Crystal & Space group & measured & Functional & Remark & Result \\
\hline
LiScTl & P$\bar{6}$m2 & - & r2SCAN & - & net moment 0.00 μB/atom \\
Sc$_{3}$AlHf$_{3}$O$_{12}$ & R3 & - & PBE & - & net moment 0.00 μB/atom \\
Rb2Na4O3 & R-3m & - & r2SCAN+rVV10 & - & density 3.11 g/cm³; cohesive energy 2.90 eV/atom \\
TlMn2AuTe4 & Imma & - & r2SCAN+rVV10 & - & computed band gap 0.00 eV \\
La$_{8}$TiP & C2 & - & r2SCAN & - & energy of formation -0.16 eV/atom \\
Sr2CuFeO3Se & P4/nmm & - & r2SCAN & - & density 5.68 g/cm³; energy above competing phases -22 meV/atom; cohesive energy 4.98 eV/atom \\
Hg$_{2}$Cl & I4/mmm & - & r2SCAN+rVV10 & - & volume 26.6 Å³/atom \\
ScFeH3 & Cmcm & - & r2SCAN & - & net moment 0.00 μB/atom \\
K5Th2F13 & Amm2 & - & an optimally tuned hybrid (PBE-based, with a spin-orbit correction) & - & computed excess of the least direct gap over the band gap, by the optimally tuned hybrid 0.00 eV \\
ZrSbO3F3 & R3 & - & r2SCAN & - & computed band gap 4.26 eV \\
Si & R-3 & Si (Fd-3m): volume = 20.02 Å³/atom (298 K, diffraction) & PBE & - & volume 17.6 Å³/atom \\
silver iron sulfide (AgFeS$_{2}$) & P$\bar{4}$m2 & - & r2SCAN & - & energy of formation -0.41 eV/atom \\
Cs$_{2}$CoP$_{2}$ & Cmcm & - & r2SCAN & the magnetic order is undecided & net moment 0.00 μB/atom \\
LaGdAl$_{2}$O$_{6}$ & R32 & - & r2SCAN & - & energy of formation -3.58 eV/atom \\
MgMn$_{2}$Ni$_{3}$Ge$_{3}$ & Pnma & - & r2SCAN & - & energy of formation -0.32 eV/atom \\
EuMgSi & P-62m & - & r2SCAN & - & shear modulus 40.6 GPa; Young's modulus 96 GPa \\